Al2PAs (No. 115) | HSE | calculated band gap 2.3 eV
Ga3PSb2 (No. 119), using the In3PSb2 cell parameters | GGA-PBE | calculated band gap 0.0 eV
RbO3Cl (No. 160), using the RbO3Br cell parameters | LDA | calculated band gap 5.2 eV
LaYLu2O6 (No. 6), under uniaxial strain of +2% in the [100] direction | HSE06@PBE | calculated band gap 5.3 eV
Ta2WPtSe8 (P3m1) | PBE+D3(BJ) | calculated band gap 0.0 eV
La2TiRuO6 (No. 123) | HSE | calculated band gap 0.0 eV
CdZn3O4 (No. 38), using the MgZn3O4 cell parameters | GGA-PBE | calculated band gap 0.3 eV [lab value: CdZn3O4 (alloy, P63mc): band gap 2.46 eV (film, near-band-edge luminescence)]
hexagonal antiperovskite LiBa3N | HSE | calculated band gap 0.0 eV
RbCdGeAs2 (P-1), -1.2% uniaxial strain along [100] | GGA-PBE | calculated band gap 0.7 eV
H2SeO4 (P212121), -0.5% uniaxial strain along [010] | rev-vdW-DF2 | calculated band gap 3.2 eV
In4N3Sb (No. 156) | HSE06+D3(BJ)-ATM | calculated band gap 0.0 eV
Al3AsSb2 (P-4m2), +0.75% uniaxial strain along [001] | HSE06@PBE | calculated band gap 1.4 eV
BaSnO3 (No. 74) | HSE06@PBE | calculated band gap 2.5 eV [lab value: BaSnO3 (Pm-3m): band gap 3.0 eV]
LaCrGe3 (No. 194), under biaxial strain of +1.5% in the (11-20) plane | GGA-PBE | calculated band gap 0.0 eV [lab value: unstrained LaCrGe3 (hexagonal, P63/mmc): band gap 0 eV (metallic, no gap)]
Cd2WMoO8 (No. 3) | HSE | calculated band gap 3.9 eV
alpha-NaOH (Cmcm) | r2SCAN+D3(BJ) | calculated band gap 3.4 eV
Ba2Ti2Se3Te3 (No. 187), using the Ba2Zr2Se3Te3 cell parameters | GGA-PBE | calculated band gap 0.0 eV
Ba2HfReO6 (No. 123), shear strain of +1.12% between the [110] and [001] directions | GGA-PBE | calculated band gap 0.0 eV
HfZrTi2S8 (P3m1), +3% biaxial strain in the (0001) plane | HSEsol | calculated band gap 0.8 eV
KLiNb2O6 (No. 146) | HSE06@PBE | calculated band gap 4.5 eV
Mg2SnSiN4 (I-4), +3% biaxial strain in the (001) plane | GLLB-SC | calculated band gap 3.8 eV
Zr3TiO8 (No. 121) | GGA-PBEsol | calculated band gap 3.3 eV
NbMo (No. 65), shear strain of +2.25% between the [010] and [100] directions | WC | calculated band gap 0.0 eV
H-LaBO3 (P21/m), -2% uniaxial strain along [001] | HSE | calculated band gap 6.2 eV